DFT results

zinc-blende GaN, under biaxial strain of +1% in the (110) plane by r²SCAN => calculated E_g 2.0 eV; vs observed: unstrained GaN (zincblende, F-43m): band gap 3.23 eV (direct, modulated photoreflectance)
HfTlS2Cl in P2_1/m, no. 11, under uniaxial strain of -1.5% in the [010] direction by r²SCAN => calculated E_g 1.7 eV
Sn3HfO8 in P-4m2, no. 115, under uniaxial strain of -0.5% in the [001] direction by DD-r²SCANH => calculated E_g 5.3 eV
CsAg5Bi2 in P3m1 by HSE06 => calculated E_g 0.0 eV
RbCeS2 in R-3m by HSE03 => calculated E_g 2.8 eV
Ru3Ta5 in P4/mmm, no. 123 by HSEsol => calculated E_g 0.0 eV
wolframite-type TaGaO4, under biaxial strain of +1.2% in the (001) plane by evGW@r²SCAN => calculated E_g 6.0 eV; vs observed: unstrained TaGaO4 (P2/c): band gap 4.61 eV (powder, diffuse reflectance)
Ti2La2SiO9 in C2/m, no. 12 by HISS => calculated E_g 5.2 eV
4H-ZnS in P63mc by r²SCAN => calculated E_g 2.8 eV; vs observed: band gap 3.85 eV (4H)
In3Sc4N7 in R3m, no. 160, under uniaxial strain of -4.5% in the [0001] direction by r²SCAN+SOC => calculated E_g 1.2 eV
ordered AgBr0.75Cl0.25 in Amm2, no. 38 by HSEsol => calculated E_g 2.3 eV
PbTl2HgBr4 in C2/m, no. 12, (010) biaxial strain, ε_∥ = -2.25%, ε_⊥ = 0 by PBEsol+D3(BJ) => calculated E_g 1.6 eV